Computed values

Ca2Os3O8 in Cm by r2SCANh → magnetic moment 0.00 μB/atom
MnV2S3 in P63/mcm, no. 193, Vac(Mn)^0 by r2SCAN meta-GGA → change of the net moment by a vacancy 3.22 μB
Hf5Si3N in P63/mcm, (11-22) surface by DFT (PBEsol) → work function 3.83 eV
MgCdSi2P4 in I-4, no. 82 by r2SCANh → magnetic moment 0.00 μB/atom
KTh2Ga2Ge2N2 in R-3m by r2SCAN+rVV10 → magnetic moment 0.00 μB/atom
KMo2O4 in P-1, no. 2 by r2SCAN meta-GGA → mean surface energy of the equilibrium shape 0.78 J/m², share of the equilibrium shape on its main form of face 38 %, flatness of the equilibrium shape 2.18, elongation of the equilibrium shape 1.2, sphericity of the equilibrium shape 0.80, formation energy of a 5 nm particle -1.976 eV per atom
Ac3O3(BO3) in Cmc21, no. 36, (010) surface by r2SCAN meta-GGA → surface energy 0.67 J/m2
MgGe2TeSe2 in P-3m1, no. 164 by r2SCAN+rVV10 → shear modulus 41 GPa, Young's modulus 101 GPa
ZnGaZrN3 in P63mc by HSE06 hybrid DFT → formation energy -0.85 eV/atom
Nb2WB2 in P4/mbm, no. 127, (110) surface by r2SCAN meta-GGA → surface energy 3.63 J/m2
Ni2In3 in P-3m1, no. 164 by r2SCAN meta-GGA → volume 17.6 Å³/atom [measured: volume 17.65 Å³/atom (diffraction)]
Zn13Ga2O16 in I4/mmm, (310) surface by r2SCAN meta-GGA (remark: may be polar) → surface energy 1.12 J/m2
chalcopyrite CuAlS2 by HSE06 hybrid DFT → calculated band gap 3.15 eV [measured: band gap 3.5 eV (chalcopyrite, 298 K)]
Cu2O in C2/m by r2SCAN+U+rVV10 → bulk modulus 83 GPa [measured: Cu2O (cuprite, Pn-3m): bulk modulus 110 GPa (300 K, adiabatic)]
Fe6GaAl in Cmmm, no. 65 by r2SCAN meta-GGA → density 7.42 g/cm³, energy above competing phases 7 meV/atom, cohesive energy 4.45 eV/atom, states at Fermi level 0.40 per eV per atom
MoSb11As12Te36 in Pm, no. 6 by r2SCAN+rVV10 → bulk modulus 26 GPa
Y8Zr4Co5Al in Immm by r2SCAN meta-GGA → magnetic moment 0.00 μB/atom
Ca3Zr2O7 in Cmc21 by r2SCAN meta-GGA → shear modulus 74 GPa, Young's modulus 189 GPa
GdAl23ZrSi5O48 in Pm by HSE06 hybrid DFT → calculated band gap 5.14 eV
Nd5NSe4 in P-1, (110) surface by r2SCAN meta-GGA → work function 2.39 eV
Hf4O7(TeO3) in P21, no. 4 by r2SCAN meta-GGA → density 8.99 g/cm³, energy above competing phases 73 meV/atom, cohesive energy 6.93 eV/atom
RbCaCl3 in Pnma, no. 62, (010) surface by r2SCAN+rVV10 → surface energy 0.34 J/m2
Sc4Zr2Cu8Be12Zn3 in C2/m, no. 12 by r2SCAN meta-GGA → magnetic moment 0.00 μB/atom
Cs2Sn(IO3)6 in R-3 by r2SCAN meta-GGA → density 5.05 g/cm³, energy above competing phases -19 meV/atom, cohesive energy 3.08 eV/atom